{"compound": "YHOSe", "space_group": "P21/m", "system": "(010) surface, 9.9 Å film", "method": "hybrid DFT (HSE06)", "calculated smallest direct gap [eV]": 3.605}
{"compound": "SrSbAsO6(11-20) surface", "space_group": "P312", "system": "10.2 Å film", "method": "SCAN+rVV10", "ionization energy [eV]": 7.48}
{"compound": "NaCaNi4In4", "space_group": "P-1", "method": "DFT (r2SCAN)", "density of states within about 0.4 eV of the Fermi level [states/eV per atom]": 0.592, "shear modulus (Hill average) [GPa]": 25.45, "Young's modulus (Hill average) [GPa]": 67.63, "energy of mixing from NaNi2In2 and CaNi2In2 in the C2/m structure [meV/atom]": -1.478, "Poisson's ratio (Hill average)": 0.329, "longitudinal speed of sound in a polycrystal [km/s]": 3.972}
{"compound": "strontium cobalt antimonide (SrCo2Sb2)", "space_group": "I4/mmm", "system": "(101) surface, 12.0 Å film", "method": "r2SCAN+rVV10", "magnetic moment [μB per atom]": 0.58}
{"compound": "ordered Sr1.5Ca0.5GeO4", "space_group": "Amm2", "method": "DFT-PBEsol", "remark": "doubtful: it relaxed to a cell whose proportions differ from the given one's by over 8%", "volume [Å³ per atom]": 12.6}
{"compound": "VRh2Pt", "space_group": "Ama2", "system": "neutral Rh-on-V antisite, 32-atom cell", "method": "DFT (r2SCAN)", "mean outward shift of the defect site's first shell of neighbours [Å]": 0.022, "largest shift of a host atom [Å]": 0.043}
{"compound": "Zr6B2CS3", "space_group": "P-1", "system": "point defect Br_S (site 1 of 2), 1 in 9", "method": "DFT (r2SCAN)", "substitution energy [eV]": 1.82}
{"compound": "L12 Fe3Ge(111) surface", "system": "8.3 Å film", "method": "DFT (LDA)", "density of states within about 0.2 eV of the Fermi level [states/eV per atom]": 0.706, "spin polarisation near the Fermi level [%]": -53.60, "largest spin moment on one atom [μB]": 2.388}
{"compound": "MgScZnIn intermetallic", "space_group": "F-43m", "system": "(110) surface, 12.0 Å film", "method": "DFT-PBEsol", "remark": "doubtful", "density of states within about 0.2 eV of the Fermi level [states/eV per atom]": 0.473}
{"compound": "Pt2Ag3 intermetallic", "space_group": "P4_2/m", "system": "(001) surface, 8.0 Å film", "method": "SevenNet-0 (machine-learned potential)", "surface energy [J/m²]": 1.13}
{"compound": "TiV2Se6", "system": "neutral Ti-on-V antisite in a sheet, 27-atom cell", "method": "DFT (r2SCAN)", "remark": "doubtful", "net spin moment of the cell [μB]": 6.645}
{"compound": "copper mercury iodide (Cu2HgI4)", "space_group": "P-42m", "system": "point defect Ga_Hg, 1 in 4", "method": "r2SCAN+D4", "calculated widest gap near the Fermi level [eV]": 0.915, "calculated gap between filled and empty levels [eV]": 0.000, "experiment": "Cu2HgI4 (I-42m): band gap 1.96 eV (film, optical measurement)"}
{"compound": "VPtGa intermetallic", "space_group": "Cmcm", "method": "DFT (r2SCAN)", "lattice constant a [Å]": 4.342, "lattice constant b [Å]": 7.593, "lattice constant c [Å]": 5.378}
{"compound": "tin bismuth selenide (Sn5BiSe6)", "space_group": "C2/m", "method": "PET-OMat-S (machine-learned potential)", "formation energy [eV per atom]": -0.39}
{"compound": "ordered In0.6Ga0.4As0.2Sb0.8(010) surface", "space_group": "Cm", "system": "6.7 Å film", "method": "DFT (r2SCAN)", "ionization energy [eV]": 4.88}
{"compound": "TiV5 intermetallic", "space_group": "P2/m", "method": "DFT (r2SCAN)", "density of states within about 0.4 eV of the Fermi level [states/eV per atom]": 1.579, "shear modulus (Hill average) [GPa]": 26.75, "Young's modulus (Hill average) [GPa]": 76.29, "Poisson's ratio (Hill average)": 0.426, "longitudinal speed of sound in a polycrystal [km/s]": 5.864, "transverse speed of sound in a polycrystal [km/s]": 2.106}